DFT (PBEsol) predicts that ilmenite-type MnGeO3 (R-3) (+1.6% biaxial strain in the (0001) plane) has a lattice constant a of 5.090 Å, a lattice constant c of 14.11 Å, a density of 5.525 g/cm³, a mean distance to the nearest neighbour of 1.934 Å, a shortest distance from Ge to its first shell of neighbours of 1.898 Å and a longest distance from Ge to its first shell of neighbours of 1.966 Å. When unstrained MnGeO3 (ilmenite, R-3) is measured, a = 5.015, c = 14.331 Å. When unstrained MnGeO3 (orthopyroxene (enstatite type), Pbca) is measured, the density is 4.777 g/cm³ (X-ray lattice constants).
DFT (PBEsol) gives trigonal AgIn6Ni3 (No. 156) ((11-20)-plane biaxial strain: -1.2%) a lattice constant a of 4.408 Å, a lattice constant c of 10.63 Å, a density of 8.931 g/cm³, a mean distance to the nearest neighbour of 2.597 Å, a shortest distance from Ag to its first shell of neighbours of 2.760 Å and a longest distance from Ag to its first shell of neighbours of 3.017 Å.
DFT (PBEsol) gives orthorhombic manganese silicon nitride (MnSiN2) (No. 33) ((001)-plane biaxial strain: +2.4%) a lattice constant a of 5.285 Å, a lattice constant b of 6.485 Å, a lattice constant c of 4.986 Å, a density of 4.316 g/cm³, a mean distance to the nearest neighbour of 1.833 Å and a shortest distance from Mn to its first shell of neighbours of 2.069 Å. In the lab, MnSiN2 (Pna21) shows a = 5.248, b = 6.511, c = 5.07 Å (diffraction, on the paper's own axes). In the lab, unstrained MnSiN2 (β-NaFeO2 type, Pna21) shows a density of 4.22 g/cm³ (directly measured, not X-ray).
r2SCAN meta-GGA predicts that orthorhombic MoNb (No. 35) ((001)-plane biaxial strain: -1.5%) has a lattice constant a of 3.166 Å, a lattice constant b of 4.514 Å, a lattice constant c of 13.83 Å, a density of 9.520 g/cm³, a mean distance to the nearest neighbour of 2.736 Å and a shortest distance from Mo to its first shell of neighbours of 2.694 Å.
PBE+D3(BJ) gives hexagonal MoS2Se2V (No. 187) (pressure: 1.5 GPa) a lattice constant a of 3.190 Å, a lattice constant c of 12.04 Å, a density of 5.775 g/cm³, a mean distance to the nearest neighbour of 2.429 Å, a shortest distance from Se to its first shell of neighbours of 2.453 Å and a longest distance from Se to its first shell of neighbours of 2.453 Å.
DFT (PBEsol) predicts that In2SbCl (R-3m) (at 2 GPa) has a lattice constant a of 4.373 Å, a lattice constant c of 19.48 Å, a density of 5.973 g/cm³, a mean distance to the nearest neighbour of 2.972 Å, a shortest distance from Sb to its first shell of neighbours of 2.941 Å and a longest distance from Sb to its first shell of neighbours of 2.941 Å.
DFT (PBE) predicts that cubic FeO6Pb2Ta (No. 225) (remark: not the ground state) has a lattice constant a of 8.077 Å, a density of 9.419 g/cm³ and a mean distance to the nearest neighbour of 2.176 Å.
rev-vdW-DF2 gives trigonal Ge2SbScSe5 (No. 156) a lattice constant a of 3.961 Å, a lattice constant c of 15.98 Å, a density of 5.406 g/cm³ and a mean distance to the nearest neighbour of 2.744 Å.
DFT (PBEsol) predicts that rhombohedral Hg4InSr2Tl (No. 166) (-3.6% [0001] uniaxial strain) has a lattice constant a of 5.348 Å, a lattice constant c of 25.02 Å, a density of 10.42 g/cm³, a mean distance to the nearest neighbour of 3.099 Å, a shortest distance from Hg to its first shell of neighbours of 3.043 Å and a longest distance from Hg to its first shell of neighbours of 3.730 Å.
DFT (PBE) predicts that rhombohedral CNTi2 (No. 166) (+2.4% [1-100] uniaxial strain) has a lattice constant a of 3.083 Å, a lattice constant c of 14.82 Å, a density of 5.044 g/cm³, a mean distance to the nearest neighbour of 2.144 Å, a shortest distance from Ti to its first shell of neighbours of 2.143 Å and a longest distance from Ti to its first shell of neighbours of 2.189 Å.
r²SCAN+rVV10 gives rhombohedral C3Ge2Hf4Pb (No. 160) (pressure: 6 GPa) a lattice constant a of 3.389 Å, a lattice constant c of 55.76 Å, a density of 9.901 g/cm³, a mean distance to the nearest neighbour of 2.273 Å and a mean distance from the Hf site to its first shell of neighbours of 2.283 Å.
DFT-LDA gives a sheet of NiSBr a lattice constant a of 3.307 Å, a lattice constant b of 4.540 Å, a mean distance to the nearest neighbour of 2.258 Å, a height between the outermost atoms of 5.272 Å, a shortest distance from S to its first shell of neighbours of 2.206 Å and a longest distance from S to its first shell of neighbours of 2.312 Å.
DFT (PBE) predicts that orthorhombic zinc monoarsenide (+1.2% [010] uniaxial strain) has a lattice constant a of 5.713 Å, a lattice constant b of 7.412 Å, a lattice constant c of 7.621 Å, a density of 5.775 g/cm³, a mean distance to the nearest neighbour of 2.486 Å and a shortest distance from As to its first shell of neighbours of 2.464 Å. In experiments on ZnAs (Pbca), a = 5.679, b = 7.277, c = 7.559 Å (powder, X-ray diffraction, on the paper's own axes).
PBE+D3(BJ) gives trigonal Pt3Se5Te3Zr (No. 156) ((0001)-plane biaxial strain: +2%) a lattice constant a of 3.941 Å, a lattice constant c of 20.66 Å, a density of 8.687 g/cm³, a mean distance to the nearest neighbour of 2.647 Å, a shortest distance from Se to its first shell of neighbours of 2.565 Å and a longest distance from Se to its first shell of neighbours of 2.741 Å.
DFT (PBE) gives pyrite-type ruthenium ditelluride a lattice constant a of 6.461 Å, a density of 8.773 g/cm³ and a mean distance to the nearest neighbour of 2.674 Å. When RuTe2 (Pa-3) is measured, a = 6.36 Å (C2 (pyrite type)) and the density is 9.066 g/cm³ (pyrite).
r2SCAN meta-GGA predicts that hexagonal CaCu5 (No. 191) has a lattice constant a of 5.070 Å, a lattice constant c of 3.991 Å, a density of 6.688 g/cm³, a mean distance to the nearest neighbour of 2.550 Å, a shortest distance from Ca to its first shell of neighbours of 2.927 Å and a longest distance from Ca to its first shell of neighbours of 3.226 Å. Measurements on it find a = 5.082, c = 4.078 Å.
DFT (PBE) gives D03 triiron silicide a lattice constant a of 5.602 Å, a density of 7.392 g/cm³ and a mean distance to the nearest neighbour of 2.426 Å. In the lab, it shows a = 5.64 Å and a density of 7.24 g/cm³ (X-ray).
DFT (PBE) gives tetragonal NiP4Si3 (No. 121) a lattice constant a of 5.206 Å, a lattice constant c of 10.44 Å, a density of 3.133 g/cm³, a mean distance to the nearest neighbour of 2.212 Å, a shortest distance from Ni to its first shell of neighbours of 2.168 Å and a longest distance from Ni to its first shell of neighbours of 2.168 Å. Experimentally, NiP4Si3 (I-42m) has a = 5.16, c = 10.35 Å.
rev-vdW-DF2 predicts that 1T-chromium disulfide (+1.2% [1-100] uniaxial strain) has a lattice constant a of 3.334 Å, a lattice constant c of 5.286 Å, a density of 3.818 g/cm³, a mean distance to the nearest neighbour of 2.339 Å, a shortest distance from Cr to its first shell of neighbours of 2.339 Å and a longest distance from Cr to its first shell of neighbours of 2.347 Å.
DFT-LDA predicts that tetragonal Ge2LaNi2 (No. 139) (pressure: 8 GPa) has a lattice constant a of 4.058 Å, a lattice constant c of 9.461 Å, a density of 8.558 g/cm³, a mean distance to the nearest neighbour of 2.473 Å and a mean distance from the Ni site to its 4 nearest neighbours of 2.312 Å. As measured, Ge2LaNi2 (ThCr2Si2-type body-centred tetragonal, I4/mmm) at ambient pressure has a = 4.186, c = 9.904 Å (300 K, powder XRD).
DFT (PBEsol) predicts that trigonal CNNbTa (No. 156) has a lattice constant a of 3.239 Å, a lattice constant c of 5.857 Å, a density of 9.359 g/cm³, a mean distance to the nearest neighbour of 2.031 Å, a shortest distance from N to its first shell of neighbours of 2.038 Å and a longest distance from N to its first shell of neighbours of 2.070 Å.
DFT (PBE) predicts that delta-tungsten mononitride (No. 187) has a lattice constant a of 2.867 Å, a lattice constant c of 2.914 Å, a density of 15.83 g/cm³, a mean distance to the nearest neighbour of 2.205 Å, a shortest distance from W to its first shell of neighbours of 2.205 Å and a longest distance from W to its first shell of neighbours of 2.205 Å. As measured, it has a = 2.893, c = 2.826 Å (simple hexagonal, 298 K) and a density of 15940 kg/m³ (hexagonal).
DFT (PBEsol) gives CsRbH2 (R-3m) a lattice constant a of 4.296 Å, a lattice constant c of 21.21 Å, a density of 3.239 g/cm³ and a mean distance to the nearest neighbour of 3.018 Å.
DFT-LDA predicts that GeSiO4 (Pc) (+1.5% biaxial strain in the (001) plane) has a lattice constant a of 5.050 Å, a lattice constant b of 5.109 Å, a lattice constant c of 8.554 Å, a density of 3.067 g/cm³, a mean distance to the nearest neighbour of 1.640 Å and a shortest distance from Si to its first shell of neighbours of 1.621 Å.
PBE+D3(BJ) predicts that 2H-tungsten diselenide (No. 194) ((0001)-plane biaxial strain: -1.2%) has a lattice constant a of 3.238 Å, a lattice constant c of 12.83 Å, a density of 9.741 g/cm³, a mean distance to the nearest neighbour of 2.527 Å, a shortest distance from Se to its first shell of neighbours of 2.527 Å and a longest distance from Se to its first shell of neighbours of 2.527 Å. Measurements on unstrained WSe2 (hexagonal, P63/mmc) find a = 3.29, c = 12.95 Å and a density of 9 g/cm³.
DFT (PBEsol) gives rhombohedral zinc germanium nitride (ZnGeN2) (No. 160) ((0001)-plane biaxial strain: -1.6%) a lattice constant a of 3.132 Å, a lattice constant c of 15.89 Å, a density of 6.124 g/cm³, a mean distance to the nearest neighbour of 1.861 Å, a shortest distance from N to its first shell of neighbours of 1.773 Å and a longest distance from N to its first shell of neighbours of 2.075 Å.
DFT (PBE) gives Ta2Nb4AsP5 (Cm) a lattice constant a of 11.95 Å, a lattice constant b of 3.353 Å, a lattice constant c of 10.13 Å, a density of 8.216 g/cm³, a mean distance to the nearest neighbour of 2.546 Å and a β of the conventional cell of 106.4 °.
DFT (PBE) predicts that R8 germanium (No. 148) ((0001)-plane biaxial strain: +1%) has a lattice constant a of 10.12 Å, a lattice constant c of 5.934 Å, a density of 5.498 g/cm³, a mean distance to the nearest neighbour of 2.520 Å, a shortest distance from Ge to its first shell of neighbours of 2.511 Å and a longest distance from Ge to its first shell of neighbours of 2.569 Å. Experimentally, unstrained Ge (fcc, Fd-3m) has a density of 5.32 g/cm³ (293 K).
PBE+D3(BJ) gives hexagonal In2SSe (No. 186) (pressure: 4 GPa) a lattice constant a of 3.843 Å, a lattice constant c of 15.79 Å, a density of 5.603 g/cm³, a mean distance to the nearest neighbour of 2.557 Å, a shortest distance from S to its first shell of neighbours of 2.513 Å and a longest distance from S to its first shell of neighbours of 2.513 Å.
DFT (PBE) predicts that zircon-type gadolinium vanadate ((001)-plane biaxial strain: +2%) has a lattice constant a of 7.426 Å, a lattice constant c of 6.313 Å, a density of 5.194 g/cm³, a mean distance to the nearest neighbour of 1.844 Å, a shortest distance from O to its first shell of neighbours of 1.728 Å and a longest distance from O to its first shell of neighbours of 1.728 Å. Experimentally, unstrained GdVO4 (I41/amd) has a = 7.223, c = 6.374 Å (293 K, diffraction). Experimentally, unstrained GdVO4 (zircon, I41/amd) has a density of 5.48 g/cm³ (single crystal).
r2SCAN meta-GGA predicts that monoclinic barium bismuthate (No. 12) ((010)-plane biaxial strain: +1.2%) has a lattice constant a of 10.78 Å, a lattice constant b of 6.097 Å, a lattice constant c of 6.288 Å, a density of 7.768 g/cm³, a mean distance to the nearest neighbour of 2.274 Å and a shortest distance from O to its first shell of neighbours of 2.135 Å. When BaBiO3 (perovskite, C2/m) is measured, a = 4.354 Å (pseudo-cubic cell parameter of monoclinic crystal, powder x-ray diffraction, on the paper's own axes). When unstrained BaBiO3 (orthorhombic) is measured, the density is 7.88 g/cm³.
r2SCAN meta-GGA predicts that trigonal Al2O6ScY (No. 164) has a lattice constant a of 3.334 Å, a lattice constant c of 11.48 Å, a density of 4.264 g/cm³, a mean distance to the nearest neighbour of 1.921 Å, a shortest distance from Y to its first shell of neighbours of 2.224 Å and a longest distance from Y to its first shell of neighbours of 2.224 Å.